Simulation summary

anatase TiO2, Pd_Ti defect, doped with 5.56% palladium; DFT (PBEsol); calculated widest gap near the Fermi level 1.669 eV; calculated gap between filled and empty levels 1.669 eV; vs experiment: undoped TiO2 (anatase, I41/amd): band gap = 3.2 eV
ordered GaTe0.25S0.75 [Cm, No. 8]; DSH; calculated widest gap near the Fermi level 2.404 eV; calculated gap between filled and empty levels 2.404 eV
Na2H4NiSe2O10 [P-1, No. 2], N_O defect (site 4 of 5), on 1 of 20 sublattice sites; DD-r2SCANH; calculated widest gap near the Fermi level 4.969 eV; calculated gap between filled and empty levels 4.969 eV; net spin moment of the cell 5 μB; largest spin moment on one atom 1.824 μB
cubic CaSiO3 perovskite, Pd_Si defect, doped with 25% palladium; DFT (PBEsol); calculated widest gap near the Fermi level 3.307 eV; calculated gap between filled and empty levels 1.187 eV
Zn5CdTe6 [P3m1, No. 156], Sb_Zn defect (site 4 of 5), on 1 of 15 sublattice sites; hybrid DFT (HSE06); calculated widest gap near the Fermi level 1.002 eV; calculated gap between filled and empty levels 0.103 eV; net spin moment of the cell 1 μB; largest spin moment on one atom 0.417 μB
Sr2TeBr2 [P-3m1, No. 164], V_Br^{0} defect, supercell size: 30 atoms; rev-vdW-DF2; calculated widest gap near the Fermi level 2.024 eV; calculated gap between filled and empty levels 0.463 eV
Zn3S2Se [I-4m2, No. 119], Cd_Zn defect (next to 4 S), on 1 of 15 sublattice sites; DFT (PBEsol); calculated widest gap near the Fermi level 1.614 eV; calculated gap between filled and empty levels 1.614 eV
Zn2SiO4 phase II, C_Zn defect, on 1 of 8 sublattice sites; hybrid DFT (HSE06); calculated widest gap near the Fermi level 2.756 eV; calculated gap between filled and empty levels 2.756 eV; vs experiment: undoped Zn2SiO4 (willemite, R-3): band gap = 5.4 eV
Pb6SSeTe4 [P1], Al substituting for Pb (next to 2 S and 4 Te), 1 in 18; hybrid DFT (HSE06); calculated widest gap near the Fermi level 1.140 eV; calculated gap between filled and empty levels 0.000 eV
GeSe2 [C2/m, No. 12], Bi_Se defect, on 1 of 24 sublattice sites; HSE06+D3(BJ) (remark: doubtful: it relaxed to a cell whose proportions differ from the given one's by over 8%); calculated widest gap near the Fermi level 1.113 eV; calculated gap between filled and empty levels 0.000 eV; vs experiment: undoped GeSe2 (amorphous): optical gap = 2.2 eV (optical absorption)
Na2YScSe4 [P2/m], neutral Y vacancy, 32-atom cell; DFT (r2SCAN) (remark: doubtful: the moment doesn't fit the electron count, so bands are partly filled on this k-mesh); calculated widest gap near the Fermi level 1.807 eV; calculated gap between filled and empty levels 0.000 eV
PbO [I4/m]; DFT (LDA); calculated widest gap near the Fermi level 1.201 eV; calculated gap between filled and empty levels 1.201 eV; vs experiment: PbO (phase not stated): band gap = 1.9 eV (298 K)
ScInGaN3 [C2], neutral N vacancy (site 3 of 3), 36-atom cell; hybrid DFT (HSE06); calculated widest gap near the Fermi level 1.529 eV; calculated gap between filled and empty levels 0.000 eV
Si2Te2I [P-1, No. 2], Ge_Si defect (next to 1 Si and 3 Te), on 1 of 12 sublattice sites; rVV10; calculated widest gap near the Fermi level 0.852 eV; calculated gap between filled and empty levels 0.852 eV
NaHClBr [Cm, No. 8], S_Br defect, on 1 of 9 sublattice sites; hybrid DFT (HSE06); calculated widest gap near the Fermi level 3.470 eV; calculated gap between filled and empty levels 2.330 eV; net spin moment of the cell 1 μB; largest spin moment on one atom 0.510 μB
high-temperature hexagonal Al2BaO4, Fe_Al defect, doped with 25% iron; TPSS; calculated widest gap near the Fermi level 2.369 eV; calculated gap between filled and empty levels 2.369 eV; vs experiment: undoped Al2BaO4 (P63): band gap = 5.8 eV (approximate)
NaMgAsO4 [I-4], Si substituting for As, 1 in 5; hybrid DFT (HSE06); calculated widest gap near the Fermi level 4.235 eV; calculated gap between filled and empty levels 0.835 eV; net spin moment of the cell 1 μB; largest spin moment on one atom 0.224 μB
Ca3As2P [P-62m], neutral As-on-P antisite, 36-atom cell; hybrid DFT (HSE06); calculated widest gap near the Fermi level 0.475 eV; calculated gap between filled and empty levels 0.475 eV
Al2InYN4 [I-4, No. 82], V_In^{0} defect, supercell size: 40 atoms; sX-LDA (remark: doubtful); calculated widest gap near the Fermi level 0.696 eV
In2TlCsI4 [P2/m, No. 10], V_I^{0} defect (next to 1 Cs, 3 In and 2 Tl), supercell size: 32 atoms; DFT (PBEsol); calculated widest gap near the Fermi level 1.291 eV; calculated gap between filled and empty levels 0.101 eV
AuAg3S2 [C2/c, No. 15], O_i^{0} defect, supercell size: 24 atoms; PBEsol0; calculated widest gap near the Fermi level 2.303 eV; calculated gap between filled and empty levels 2.303 eV
Ga3B4P7 [I-4m2, No. 119], Al_B defect (site 1 of 2), doped with 12.5% aluminum; hybrid DFT (HSE06); calculated widest gap near the Fermi level 1.072 eV; calculated gap between filled and empty levels 1.072 eV
Bi2SrS4 [Cmcm, No. 63], As_S defect (next to 4 Bi), doped with 6.25% arsenic; GW (G0W0 from r2SCAN); calculated widest gap near the Fermi level 0.609 eV; calculated gap between filled and empty levels 0.609 eV
I [P2/c, No. 13], Xe_i^{0} defect, supercell size: 32 atoms; HSE06+D3(BJ); calculated widest gap near the Fermi level 1.061 eV; calculated gap between filled and empty levels 1.061 eV; vs experiment: undoped I2 (orthorhombic): band gap = 1.3 eV (approximate value)